Calculated properties

* FeAsO$_4$ (space group C222$_1$): r²SCAN+U+rVV10 largest atom-resolved magnetic moment 3.84 Bohr magnetons, saturation magnetization 0.00 T, E(lowest non-FM order) − E(FM) -15 meV per magnetic atom; vs measured: FeAsO4 (P21/c): ordered moment = 4.01 μB (for Fe, 4.2 K, time-of-flight neutron powder diffraction)
* ilmenite NaBiO3 (space group R-3): HSE06 calculated band gap 2.64 eV; vs measured: band gap = 2.62 eV